gamma-orthorhombic B: calculated and measured properties

### Bulk modulus
| source | value | notes |
|---|---|---|
| r2SCAN meta-GGA | 227 GPa | calculated |
| r²SCAN+rVV10 | 229 GPa | calculated |
| lab | 227 GPa | gamma-B, orthorhombic, single crystal, single-crystal XRD under pressure |
| lab | 237 GPa | γ-B28 |

### Band gap
| source | value | notes |
|---|---|---|
| r2SCAN meta-GGA | 1.61 eV | calculated |
| HSE06 hybrid DFT | 2.21 eV | calculated |
| HSE06, without spin-orbit coupling | 2.21 eV | calculated |
| r²SCAN+rVV10 | 1.60 eV | calculated |
| GW (G0W0 from r²SCAN) | 2.22 eV | calculated |
| lab | 2.1 eV | near-infrared and optical absorption edge |

### Density
| source | value | notes |
|---|---|---|
| r2SCAN meta-GGA | 2.57 g/cm³ | calculated |
| HSE06 hybrid DFT | 2.6 g/cm³ | calculated |
| r²SCAN+rVV10 | 2.58 g/cm³ | calculated |
| lab | 2.52 g/cm³ | γ (orthorhombic) |